DFT results

[DFT (LDA)] Mg2AsI [R3m], (0001) biaxial strain, ε = -3%: atomic volume = 29.2 Å^3/atom
[PBE+U] Ca5Mn4O12 [P-62m]: atomic volume = 11.5 Å^3/atom
[DFT-PBEsol] NiFe7B4 (nickel iron boride) [Cmm2]: atomic volume = 8.6 Å^3/atom
[PBE+D3(BJ)] Mo3ReS4Se4 [P-6m2]: atomic volume = 18.5 Å^3/atom
[MACE-MPA-0 (machine-learned potential)] Zn2SnGeO6 [R3]: atomic volume = 11.1 Å^3/atom
[DFT-PBEsol] Pb-Bi compound PbBi [Pm-3m]: atomic volume = 30.2 Å^3/atom
[DFT-PBEsol] Sc3InN4 (scandium indium nitride) [R-3m], at a pressure of 10 GPa: atomic volume = 11.0 Å^3/atom
[PET-OMAD-S (machine-learned potential)] ZrSi5N8 [Pm], (010) biaxial strain, ε = +3%: atomic volume = 12.0 Å^3/atom
[SevenNet-l3i5 (machine-learned potential)] Sr2ScReO6 [Fm-3m]: atomic volume = 13.3 Å^3/atom
[PET-OMat-S+D3(BJ) (machine-learned potential)] LiSrTiH6 (lithium strontium titanium hydride) [F-43m], uniaxial [111] strain of -3%: atomic volume = 11.9 Å^3/atom
[MEAM (force field)] omega-titanium: atomic volume = 17.7 Å^3/atom [lab value: Ti (P63/mmc): volume = 17.66 Å³/atom (diffraction)]
[PET-OMat-S (machine-learned potential)] anti-CdI2-type Ti2O [P-3m1], at 2 GPa: atomic volume = 12.2 Å^3/atom
[DFT-PBE] TbNiBi2 [P6/mmm]: atomic volume = 25.4 Å^3/atom
[PBE+U] ZnCoGaO4 (zinc cobalt gallium oxide) [Imma]: atomic volume = 10.3 Å^3/atom
[DFT-r2SCAN] HfZr2NbO8 [Amm2]: atomic volume = 11.1 Å^3/atom
[DFT-PBE] zincblende gallium(III) antimonide [F-43m], (001) biaxial strain, ε = +1%: atomic volume = 30.6 Å^3/atom